Calculated properties

MnNb(010) (space group Cmmm), 13.4 Å film / LDA (remark: doubtful: it includes the strain energy of another functional's geometry) / surface energy 2.6 J/m2
AgLi5Cl6 (space group C2/m), neutral lithium monovacancy (V_Li) (site 3 of 3), 24-atom cell / LDA (remark: doubtful: the moment doesn't fit the electron count, so bands are partly filled on this k-mesh) / net spin moment of the cell 0.898 μB / largest spin moment on one atom 0.188 μB
SnTiSe4 (space group P2/m) / PBE+D3(BJ) / mean spacing of the layers 5.841 Å
NiCoGeSi3(11-20) (space group R3m), 7.6 Å film / r²SCAN / calculated band gap 0.0 eV
InGaAs2 (space group P3m1), (11-20) surface, 4.1 Å film / r²SCAN / calculated smallest direct gap 2.023 eV [observed: Ga0.5In0.5As (alloy, F-43m): band gap 0.72 eV (polycrystal, 300 K, direct, n = 5e16 to 2.5e18 cm-3, photoconductivity)]
Ir2P(111) (space group Fm-3m), 9.7 Å film / GGA-PBE / surface energy 1.8 J/m2
CdGeI4 (space group Pm), sheet, 3 layers / LDA / ionization potential 6.0 eV
Pd, neutral palladium vacancy (V_Pd), 27-atom cell, from the pure elements / GFN1-xTB (tight binding) / formation energy 0.9 eV [observed: Pd (Fm-3m): vacancy formation energy 1.85 eV (by positron annihilation)]
Sb2SeTe2 (space group R-3m), sheet, 3 layers / PBE+D3(BJ) / cleavage energy 0.5 J/m2
ordered In0.75Ga0.25P (space group Amm2) / GGA-PBEsol / shear modulus (Hill average) 35.65 GPa / Young's modulus (Hill average) 91.43 GPa / Poisson's ratio (Hill average) 0.282 / Vickers hardness (empirical estimate) 5.383 GPa / longitudinal speed of sound in a polycrystal 5.028 km/s / transverse speed of sound in a polycrystal 2.769 km/s
ZnMg2O3 (space group I4/mmm), neutral oxygen monovacancy (V_O) (next to 5 Mg and 1 Zn), under +0.75% of biaxial strain in the (001) plane, 30-atom cell, from the pure elements / SevenNet-l3i5 (machine-learned potential) / formation energy 6.1 eV
zincblende CuCl(110) (space group F-43m), 7.5 Å film / GGA-PBEsol / surface energy 0.0 J/m2
α-TiNI (space group Pmmn) / SCAN (remark: doubtful: it includes the strain energy of another functional's geometry) / formation energy -1.5 eV/atom
ordered PtSTe0.75Se0.25, sheet / GGA-PBEsol (remark: doubtful: the cell and its end members may not have kept one structure) / energy of mixing from PtSSe and PtSTe as such sheets 0.713 meV/atom
PdTiSi2 (space group Pmn2_1) / GGA-PBE / lattice constant a 3.921 Å / lattice constant b 5.875 Å / lattice constant c 5.087 Å / density 5.964 g/cm³ / mean distance to the nearest neighbour 2.553 Å / shortest distance between two atoms 2.531 Å
Cr2MgO4 (space group I4_1/amd), neutral oxygen monovacancy (V_O), 28-atom cell / GGA-PBEsol / net spin moment of the cell 0.000 μB / largest spin moment on one atom 2.785 μB